Computed values

TPSSh run on Cs3K2AgSb2 (space group R-3m) finished: calculated lowest direct bandgap = 1.888 eV
PET-OMat-S (machine-learned potential) run on Ti6HfV2In3 (space group Cmmm) finished: lowest optical-branch frequency at the BZ center (negative for an imaginary mode) = 48.12 cm-1
HSE06 run on LaAgOSe (space group P4/nmm), -2% uniaxial strain along [001] (remark: without LO-TO splitting) finished: highest Γ-point phonon frequency = 438 cm-1
r2SCAN run on GaAl5P6 (space group P3m1) finished: calculated band gap = 1.8 eV
r2SCAN run on MgIn2SnAs4 (space group I-42m), +1% biaxial strain in the (001) plane finished: calculated lowest direct bandgap = 0.503 eV
PET-OMat-S (machine-learned potential) run on HfMo3C4 (space group Cmmm) finished: Voigt–Reuss–Hill shear modulus = 150.4 GPa, modulus of elasticity (Hill average) = 384.4 GPa, Voigt-Reuss-Hill Poisson ratio ν_VRH = 0.278, speed of sound (longitudinal, polycrystalline) = 7.056 km/s, aggregate shear-wave velocity VS = 3.914 km/s, Debye temperature derived from elastic moduli = 585.9 K
LDA run on Ti2S2SeTe (space group P3m1) (remark: without LO-TO splitting) finished: highest Γ-point phonon frequency = 380 cm-1
PET-OMAD-S (machine-learned potential) run on ScAl3B8 (space group P6/mmm) finished: elastic stiffness constant C44 = 49.80 GPa, largest normal-mode wavenumber at the simulation cell's Brillouin-zone center = 943.2 cm-1, energy of mixing ΔE_mix (reference states: ScB2 and AlB2, both in space group P6/mmm) = -21.19 meV atom⁻¹, Voigt-Reuss-Hill Poisson ratio ν_VRH = 0.227, speed of sound (longitudinal, polycrystalline) = 10.09 km/s, aggregate shear-wave velocity VS = 5.996 km/s
LDA run on zinc-blende CdTe (space group F-43m), +2% biaxial strain in the (110) plane, other dimensions held finished: E(ε) − E(0) = 8.209 meV atom⁻¹, mean in-plane stress (negative in compression) = 1.873 GPa
HSE06 run on TiTaNb6 (space group Amm2) finished: K0 = 175 GPa
vdW-DF3-opt1 run on LaNiGe (space group P4/nmm) finished: V/N = 20 A^3/atom
r2SCAN run on Zn2TiSnO6 (space group R3) finished: V/N = 11 A^3/atom
PBEsol run on Cs2RbTlCl4 (space group I4/mmm), +2% uniaxial strain along [001] finished: V/N = 38 A^3/atom
r2SCAN+D3(BJ) run on NbWS3Se (space group P3m1) (remark: without LO-TO splitting) finished: highest Γ-point phonon frequency = 414 cm-1
r2SCAN+D3(BJ)-ATM run on NaPtPS2O2 (space group Ima2) finished: heat of formation = -1.2 eV atom⁻¹
PBEsol run on ScGaAl2O6 (space group R3m) finished: reciprocal of the direction-averaged inverse hole effective mass = 0.887 m_0, Voigt–Reuss–Hill shear modulus = 89.29 GPa, modulus of elasticity (Hill average) = 234.2 GPa, elastic stiffness constant C11 = 327.1 GPa, elastic stiffness constant C12 = 197.5 GPa
PBEsol+D3(BJ)+SOC run on InAl3P2Sb2 (space group R3m) finished: aggregate shear-wave velocity VS = 2.783 km/s, Debye temperature derived from elastic moduli = 315.8 K
RPA@r2SCAN run on Ag3Cu (space group I4/mmm) finished: heat of formation = 0.1 eV atom⁻¹
MS0 run on Pb3GeSe8 (space group P2/m) (remark: doubtful: it includes the strain energy of another functional's geometry) finished: heat of formation = 0.0 eV atom⁻¹
PET-OMAD-S (machine-learned potential) run on monoclinic HfO2, +1% uniaxial strain along [001] finished: V/N = 11 A^3/atom [experiment: unstrained HfO2 (P21/c): volume 11.53 Å³/atom (diffraction)]
PBEsol run on In2Al2NP3 (space group Amm2), -4.5% biaxial strain in the (001) plane finished: calculated band gap = 0.0 eV
PBEsol run on LiNb3O8 (space group Cm) finished: V/N = 13 A^3/atom [experiment: LiNb3O8 (P21/c): volume 11.39 Å³/atom (diffraction)]
PBEsol run on AgAlSe2 (space group P3m1), +1% uniaxial strain along [1-100] finished: V/N = 21 A^3/atom [experiment: unstrained AgAlSe2 (I-42d): volume 23.83 Å³/atom (diffraction)]
r2SCAN+SOC run on Sr4SnTe5 (space group I4/mmm) finished: heat of formation = -1.7 eV atom⁻¹